Crystal, Space group, System, Functional, Result, experimental value
BaSrTi2O6, Fm-3m, -2.4% biaxial strain in the (110) plane, DFT (LDA), strain energy Es 19.22 meV atom⁻¹; average in-plane stress (tensile positive) -10.85 GPa, -
trinickel tellurate, #146, -3% isotropic strain within the (0001) plane, DFT (r2SCAN), magnetic moment 0.20 μB per atom, -
rock-salt VC, Fm-3m, +1.6% biaxial strain in the (001) plane, GFN1-xTB (tight binding), lowest optical-branch frequency at the BZ center (negative for an imaginary mode) 387.5 cm^-1, -
ordered Cs0.5Rb0.5Cl, #123, -, DFT (PBEsol), formation energy per atom -1.98 eV/atom, -
BaTl2, #194, -, RPBE, computed Eg 0.00 eV, -
molybdenum monophosphide, #187, -, DFT (r2SCAN), cell length a 3.237 Å; c-axis lattice parameter 3.181 Å; crystal density 7.304 g/cm^3; mean distance to the closest neighbouring atom 2.454 Å, "a = 3.223, c = 3.191 Å (diffraction), density = 7.34 g/cm³"
WSe2, -, sheet, revPBE, EA 3.51 eV, -
Ru3Cu2, #164, -, DFT (LDA), magnetic moment 0.05 μB per atom, -